First-principles data

Formula  Space group  Case  Theory  Volume per atom [Å³ per atom]  experiment
cubic KNbO3 (potassium niobate)  Pm-3m  at 8 GPa  DFT-r2SCAN  12.3  KNbO3 (P4mm) at ambient pressure: volume = 12.98 Å³/atom (diffraction)